DFT results

Crystal  Symmetry  Case  Method  Volume [Å³ per atom]  measured
CuSb₂PtO₆  #146  -  PBEsol  12.7  -
Ir₃CoLa₂B₄C₂  #115  -  r²SCAN  12.8  -
Nb2Co2GeSi  Pmc21  at 12 GPa  PBEsol  12.8  -
BN  #216  -  LDA  5.7  volume 5.91 Å³/atom (diffraction)
Cd₂SrH₆  #12  -  HSE06  17.6  -
MoTi₃Si₂  #42  -  PET-MAD-S 1.6 (machine-learned potential)  15.1  -
C₄H₈N₃O₄P  #1  -  HSE06+D3  9.4  volume 9.61 Å³/atom (293 K, diffraction)
CrMg₂N₃  #15  -  PBEsol  10.9  -